Crystal, Symmetry, Case, measured, Theory, Remark, Result
TiMoN2, P-3m1, -, -, r2SCAN, -, energy of formation -1.15 eV per atom
Pt3NiGeSi3, Pm, at 12 GPa, -, PET-OMat-S (machine-learned potential), -, volume 14.0 Å³ per atom
CsLiTa2O6, Pmm2, -, -, PBE, -, volume 19.5 Å³ per atom
GaAl2P3, I-4m2, +1% (100) biaxial strain, -, PBEsol, doubtful, mean electron mass 0.34 electron masses
cubic perovskite SrNbO3, Pm-3m, -, SrNbO3 (Pnma): volume = 13.07 Å³/atom (diffraction), LAK, -, volume 13.8 Å³ per atom
nickel oxide (NiO), -, "ultrathin sheet, +1% in-plane biaxial strain", -, PBE, without LO-TO splitting, top optical phonon 410 cm⁻¹
h-boron nitride, -, +0.5% (0001) biaxial strain, "unstrained BN (hexagonal (α-BN), P63/mmc): band gap = 6.0 eV (approximate)", HSE06@PBE, -, calculated band gap 4.78 eV
ordered Zr0.5Ti0.5O2, Pmc21, -, "Zr0.5Ti0.5O2 (orthorhombic, Pbcn): density = 5.15 g/cm³ (theoretical density from unit cell)", PBEsol, -, lattice constant a 3.853 Å; lattice constant b 9.360 Å; lattice constant c 6.124 Å; density 3.054 g/cm³; mean distance to the nearest neighbour 1.894 Å
SiGe7, P3m1, -4.5% uniaxial strain along [0001], -, LDA, -, lowest optical phonon at the zone centre (negative if imaginary) 45.49 cm⁻¹
TaSi2C3, P3m1, -0.5% biaxial strain in the (11-20) plane, -, PBE, -, volume 11.7 Å³ per atom
ordered Ge0.5Si0.5O2, P21/c, "ε_[010] = +0.5%, uniaxial", -, PET-OMAD-S (machine-learned potential), -, volume 8.6 Å³ per atom
ordered Sn0.3Ge0.7, Cm, -, -, PBE, -, lattice constant a 14.10 Å; lattice constant b 4.250 Å; lattice constant c 10.49 Å; density 5.236 g/cm³; mean distance to the nearest neighbour 2.562 Å; β of the conventional cell 119.2 °
gallium telluride (GaTe), -, ultrathin sheet, -, MS2, -, electron affinity 3.73 eV
rutile germanium dioxide, -, -1.5% (001) biaxial strain, unstrained GeO2 (P42/mnm): volume = 9.21 Å³/atom (diffraction), PBE, -, volume 9.6 Å³ per atom
Ba2HfPbO6, P4/mmm, "+2.4% strain along [001], no Poisson relaxation", -, r2SCAN, doubtful, hole mass (harmonic mean over directions) 0.858 m_e
ordered In0.25Al0.75As, Amm2, in the GaAl3As4 lattice, -, HSE03, -, calculated smallest direct gap 1.748 eV
Ba2SrTi3O9, Cm, -1% biaxial strain in the (001) plane, -, PBE+U, doubtful, volume 12.8 Å³ per atom
MoSSe, -, "ultrathin sheet, +1% in-plane biaxial strain", -, r2SCAN, doubtful, electron affinity 4.74 eV
ordered WSe1.25Te0.75, P3m1, -, -, PBE+D3(BJ), -, volume 21.3 Å³ per atom
Sn2BiNbO6, Pmm2, -, -, r²SCAN+rVV10, -, mean electron mass 0.62 electron masses
GeSiCSn, Pm, -1% (010) biaxial strain, -, PBEsol, -, "density of states within about 0.2 eV of the Fermi level 0.317 states/eV per atom; energy relative to the unstrained cell 1.586 meV/atom; mean in-plane stress, positive in tension -1.349 GPa"
GaNbC2, P63mc, in the GaVC2 lattice, -, PBEsol, without LO-TO splitting, top optical phonon 814 cm⁻¹
WMoSSe3, Cm, "+5.4% shear, axes [010] and [100]", -, GFN1-xTB (tight binding), -, calculated smallest direct gap 1.496 eV
SnPb2CGe2, P3m1, -, -, rev-vdW-DF2, -, volume 25.3 Å³ per atom
HfZrO4, P-4m2, "+1.5% biaxial strain in the (001) plane, other dimensions held", -, PET-OMat-S (machine-learned potential), -, lowest optical phonon at the zone centre (negative if imaginary) 25.64 cm⁻¹
cubic lanthanum gallate, -, -, "LaGaO3 (orthorhombic perovskite, Pnma): band gap = 4.4 eV", PW91, -, calculated band gap 3.46 eV
ScGa2AlN4, P-42m, -, -, HSE03, -, calculated band gap 3.44 eV
RbAuO2, Cmcm, -, volume = 20.89 Å³/atom (diffraction), PBE, -, volume 23.4 Å³ per atom
ordered RuGe0.125Si0.875, R3, -, -, SevenNet-l3i5 (machine-learned potential), without LO-TO splitting, top optical phonon 441 cm⁻¹
Hf3Zr3TiN7, I4mm, -2.4% (100) biaxial strain, -, PBE, -, lattice constant c 30.90 Å; density 10.06 g/cm³; mean distance to the nearest neighbour 2.181 Å; shortest distance from Zr to its first shell of neighbours 2.136 Å; longest distance from Zr to its first shell of neighbours 2.272 Å; strain normal to the (100) plane 1.653 %
Sr2AlNbO6, P4/mmm, -, -, MACE-MPA-0 (machine-learned potential), without LO-TO splitting, top optical phonon 695 cm⁻¹
Sr3NAs, Pnma, -, -, PBEsol, -, volume 25.8 Å³ per atom